We ran DFT-HSE06 on Ba₂LaTaO₆ [R3̄] (-3% biaxial strain in the (0001) plane) and found that its theoretical bandgap energy is 4.83 eV.
When tetradymite (Bi₂Te₂S) is calculated with DD-r2SCANH, the theoretical bandgap energy is 0.76 eV. Measurements on Bi2Te2S (R-3m) find a band gap of 0.22 eV (polycrystal, from the Seebeck coefficient against temperature).
We ran HISS on Ta4ZrRh [P4/mmm] and found that its theoretical bandgap energy is 0.00 eV.
When Zr₂SiGeO₈ [I4̄m2] (+2% biaxial strain in the (110) plane) is calculated with rMGGAC, the theoretical bandgap energy is 5.21 eV.